Computed values

Q: What does PBEsol give for rhombohedral Al₃InGe₄O₁₄ in R-3m, No. 166 (remark: doubtful: the cell and its end members may not have kept one structure)?
A: The energy of mixing from In2Ge2O7 and Al2Ge2O7 in the Fd-3m structure is -0.664 meV/atom.

Q: What does r²SCAN give for a (11-20)-oriented surface of trigonal GeSi₅C₂ in P3m1, No. 156 (8.4 Å thick film)?
A: The ionization energy is 4.69 eV.

Task: estimate the SevenNet-l3i5 (machine-learned potential) result for an Y(Sc) center (next to 12 Al, 1 Hf and 3 Sc) in rhombohedral Sc₃HfAl₈ in R3m, No. 160 (on 1 of 12 sublattice sites).
Answer: substitution energy -0.04 eV

Q: What does PBEsol give for a film, in (110) orientation, of La₂AlSi (approximately 10 Å thick, indexed in the ordered unit cell, with Y on the outermost La sites)?
A: The mean distance to the nearest neighbour is 2.757 Å, the height between the outermost atoms is 8.940 Å and the distance from a replaced site to the nearest atom of the rest of the film is 2.850 Å.

Task: estimate the PBEsol result for rhombohedral MnFeNi₂ in R3m, No. 160 (remark: doubtful).
Answer: longitudinal speed of sound in a polycrystal 6.358 km/s, transverse speed of sound in a polycrystal 3.633 km/s and elastic Debye temperature 552.4 K

Task: estimate the PET-OMat-S (machine-learned potential) result for Rh5Co in P-3m1.
Answer: elastic constant C44 116.5 GPa, Poisson's ratio (Hill average) 0.245, longitudinal speed of sound in a polycrystal 5.817 km/s, transverse speed of sound in a polycrystal 3.382 km/s and elastic Debye temperature 467.7 K

Q: What does HSE06+D3(BJ) give for a S(Se)⁰ center in monoclinic ZrSSe in P2/m, No. 10 (24-atom simulation cell)?
A: The computed widest gap near the Fermi level is 1.229 eV and the computed gap between filled and empty levels is 1.229 eV.
Experiment gives undoped ZrSSe (alloy, P-3m1) a band gap of 1.32 eV (optical absorption).

Q: What does r²SCAN+SOC give for tetragonal SrCa₆Mg₂ in P4/mmm, No. 123?
A: The density of states within about 0.4 eV of the Fermi level is 1.018 states/eV per atom.

Task: estimate the HSE06 result for a neutral Te vacancy (site 1 of 3) in Zn2SeTe in Cm (36-atom cell, from the pure elements) (remark: doubtful: it includes the strain energy of another functional's geometry).
Answer: defect formation energy 2.91 eV

Q: What does r²SCAN give for a Sc(Ti) center (site 1 of 3) in monoclinic Ti₅Sn₂ in C2/m, No. 12 (on 1 of 20 sublattice sites)?
A: The substitution energy is 0.03 eV.

Q: What does HSE06 give for a Pb(In) center in trigonal InGa₂AlP₄ in P3m1, No. 156 (on 1 of 4 sublattice sites)?
A: The computed widest gap near the Fermi level is 0.817 eV and the computed gap between filled and empty levels is 0.000 eV.

Q: What does mBEEF give for a v(Ge)⁰ center in tetragonal MgLa₂Ge₂ in P4/mbm, No. 127 (30-atom simulation cell)?
A: The density of states within about 0.4 eV of the Fermi level is 0.418 states/eV per atom.

Task: estimate the HSE06 result for a S(O) center (site 1 of 3) in monoclinic InWO₄F in C2/m, No. 12 (on 1 of 16 sublattice sites).
Answer: computed widest gap near the Fermi level 4.309 eV and computed gap between filled and empty levels 4.309 eV

Task: estimate the r²SCAN result for Ti3WGe4Si4 in P2.
Answer: density of states within about 0.4 eV of the Fermi level 0.359 states/eV per atom

Q: What does PET-OMAD-S (machine-learned potential) give for Pb3SSe2 in P21/m?
A: The volume is 27.5 Å³/atom.

Q: What does r²SCAN give for a K(Bi) center (site 2 of 2) in rhombohedral BaBiO₃ (on 1 of 8 sublattice sites)?
A: The lattice constant a is 6.175 Å, the lattice constant c is 14.96 Å, the mean distance from the doped site to its 6 nearest neighbours is 2.434 Å and the change in volume per atom is -0.664 %.